Simulation summary

| Formula | Symmetry | System | Functional | Remark | Result | expt. |
|---|---|---|---|---|---|---|
| La₂O₃ | R3̄c | - | DFT-HSE06 | - | net magnetic moment μ 0.00 μ_B/atom | - |
| Ba₃NTe | Pm3̄m | - | r2SCAN+rVV10, for the best-conducting or the mean polarisation | - | lowest plasmon energy (best-conducting or mean polarization) 1.84 eV | - |
| K₃IrB | P4/nmm | - | r2SCAN, from the optical spectrum | - | intraband plasma frequency 3.56 eV | - |
| PbS₅ | P2₁/m | (104̄) facet | r2SCAN+rVV10 | - | surface energy γ 0.21 J/m^2 | - |
| NaSbTe₂ | Fd3̄m | - | DD-RSH-CAM with spin-orbit coupling | - | calculated energy band gap 1.23 eV | NaSbTe2 (alloy, Fm-3m): band gap 0.47 eV |
| ZnAl2GeSb4 | I-42m | (102) surface | DFT-r2SCAN | - | surface energy γ 0.63 J/m^2 | - |
| MgTi₄Ni₄ZnGe₅ | R3m | - | DFT-HSE06 | - | ΔHf -0.58 eV atom⁻¹ | - |
| LiZn2GaO4 | I-42m | - | TASK | - | calculated energy difference ΔEg between the smallest direct and fundamental band gaps in TASK 0.00 eV | - |
| TaMnCo₄ | P3m1 | - | DFT-r2SCAN | - | density 10.49 g cm⁻³; E_compound − E_competing phases 90 meV per atom; atomization energy per atom 5.12 eV atom⁻¹; D(EF) 0.73 per eV per atom | - |
| PdPt7S8 | P-4 | (111) surface | DFT-r2SCAN | may be polar | surface energy γ 1.18 J/m^2 | - |
| Sc₆RuN₄ | I4/mmm | - | phonons alone in r2SCAN, at 300 K | - | mean free path of conduction electrons at 300 K with the r2SCAN meta-GGA 12.3 nm | - |
| AlGeO₃ | C2/m | - | DFT-HSE06 | - | average volume per atom 10.6 Å³/atom | - |